Simulation summary

Sr$_{3}$TiSiO$_{7}$ (I4mm) by LDA → calculated smallest valence-to-conduction band gap at the same k-point 2.114 eV
NaAuSe (Cmme) by DD-RSH-CAM → calculated smallest valence-to-conduction band gap at the same k-point 3.761 eV
GaAl$_{4}$BAs$_{6}$ (P3m1) by HSE06 → calculated smallest valence-to-conduction band gap at the same k-point 0.900 eV
orthorhombic O₃PbPt (No. 63) by r2SCAN0 → calculated smallest valence-to-conduction band gap at the same k-point 2.729 eV
ZnSnSSe (P6$_{3}$mc) by MS-PBEl → calculated smallest valence-to-conduction band gap at the same k-point 1.198 eV
Cs$_{3}$SO$_{4}$H (P$\bar{4}$3m), -1% uniaxial strain along [111] by DD-PBE0 → calculated smallest valence-to-conduction band gap at the same k-point 5.804 eV
C12H14N4O6Zn (P-1), at 2 GPa by DSH → calculated smallest valence-to-conduction band gap at the same k-point 5.911 eV
CaSbO3 (C2/m), on the lattice of BaSbO3 by M11-L → calculated smallest valence-to-conduction band gap at the same k-point 2.294 eV
Si$_{6}$H$_{14}$O$_{5}$ (C2), at 3 GPa by r2SCAN+D3(BJ) → calculated smallest valence-to-conduction band gap at the same k-point 3.922 eV
cubic antiperovskite Ca3GeO (Pm-3m), +2% biaxial strain in the (001) plane by HSE12s → calculated smallest valence-to-conduction band gap at the same k-point 0.334 eV [experiment: Ca3GeO (Imma): optical gap = 0.8 eV (from a Tauc plot for a direct gap, at room temperature, by diffuse reflectance, on a pressed powder)]
K$_{4}$CuAgSbBi (Cm), +1.5% uniaxial strain along [001], other dimensions held by HSE06 → calculated smallest valence-to-conduction band gap at the same k-point 1.755 eV
CdZn$_{5}$SSe$_{5}$ (P3m1), -0.8% uniaxial strain along [11-20] by r2SCAN0 → calculated smallest valence-to-conduction band gap at the same k-point 3.289 eV
NiPdSn$_{2}$S$_{6}$ (Cm) by HSE06 → calculated smallest valence-to-conduction band gap at the same k-point 2.422 eV
CaPb2O5 (C2/c) by DD-PBE0 → calculated smallest valence-to-conduction band gap at the same k-point 1.741 eV
Ca$_{4}$Sn$_{2}$S$_{3}$O$_{5}$ (Pm), +1% biaxial strain in the (001) plane by HSE06 → calculated smallest valence-to-conduction band gap at the same k-point 1.884 eV, elastic strain energy 1.672 meV/atom, avg. in-plane stress (+ = tension) 1.500 GPa
Sr$_{4}$OSe$_{3}$ (P4/mmm) by CAM-B3LYP → calculated smallest valence-to-conduction band gap at the same k-point 5.493 eV